RPBE gives rhombohedral MgAl (R3̄m) (in the InAl lattice) a density of states within about 0.2 eV of the Fermi level of 0.441 states/eV per atom and a mean Fermi velocity of 11.56 10⁵ m/s. HSE06@PBE gives In5GaP6 (Pm) (-4.5% uniaxial strain along [010], other dimensions held) a calculated band gap of 1.5 eV. AM05 gives trigonal SnZrS₄ (P3̄m1) a hole mass (harmonic mean over directions) of 0.670 m_e. GGA-PBE gives orthorhombic Te₂SO₉ (Cmmm) (at p = 16 GPa) a volume of 12 Å³ per atom. r²SCAN predicts that CdZnS2 (Cm) (on the lattice of CdZnSe2) has a calculated smallest direct gap of 1.550 eV. GGA-PBEsol predicts that orthorhombic Ca₃PbF₈ (Cmmm) (+1.5% isotropic strain within the (001) plane) has a calculated smallest direct gap of 4.914 eV. WC gives rhombohedral Ru₂CoNiPt₄ (R3̄m) a net moment of 0.4 μB per atom. GGA-PBE predicts that vacancy-ordered double perovskite cesium hexachlorostannate has a density of 3.201 g/cm³, a mean distance to the nearest neighbour of 2.772 Å, a lattice constant a of 10.74 Å and a mean distance from the Sn site to its 6 nearest neighbours of 2.478 Å. In the lab, Cs2SnCl6 (Fm-3m) shows a = 10.355 Å (powder, diffraction). GGA-PBE predicts that Ga2AlPAs2 (Cm) (remark: doubtful: it includes the strain energy of another functional's geometry) has an energy of formation of -0.4 eV per atom. HSE06@PBE gives tetragonal Si₃GeSn₂ (I4̄m2) a calculated smallest direct gap of 0.800 eV. GGA-PBE predicts that monoclinic TiSnPt₂S₈ (C2/m) (+3.6% isotropic strain within the (001) plane) has a hole mass (harmonic mean over directions) of 0.767 m_e, an energy relative to the unstrained cell of 14.80 meV/atom and a mean in-plane stress, positive in tension of 2.997 GPa. r2SCAN+rVV10 predicts that trigonal MnFeTe₂ (P3̄m1) (+0.5% isotropic strain within the (0001) plane) has a net moment of 1.3 μB per atom. GGA-PBE gives NiAs-type chromium antimonide (uniaxial strain ε = +2% along [112̄0]) a volume of 21 Å³ per atom. Measurements on unstrained CrSb (P63/mmc) find a volume of 19.88 Å³/atom (diffraction). PET-OMat-S (machine-learned potential) gives monoclinic ordered PtPdGe₀.₅Si₁.₅ (Pm) a lowest optical phonon at the zone centre (negative if imaginary) of 50.03 cm⁻¹. GGA-PBE gives MnCoNi2 (Pmmm) (+1.5% uniaxial strain along [010]) a volume of 11 Å³ per atom. GGA-PBEsol predicts that hexagonal Sc₂WN₂O₂ (P6̄m2) has a volume of 12 Å³ per atom.